Computed values

1. Pb3Ge5 (space group P3m1): SevenNet-l3i5 (machine-learned potential) (remark: doubtful: it relaxed to a cell whose proportions differ from the given one's by over 8%) cell volume per atom 30.0 A^3/atom
2. MgNbOs2C4 (space group P4mm): PBE cell volume per atom 12.0 A^3/atom
3. Li6LaYBi4 (space group P2/m): PBE cell volume per atom 23.7 A^3/atom
4. PrAs (space group Fm-3m): MACE-MPA-0 (machine-learned potential) cell volume per atom 28.3 A^3/atom [observed: volume = 26.96 Å³/atom (diffraction)]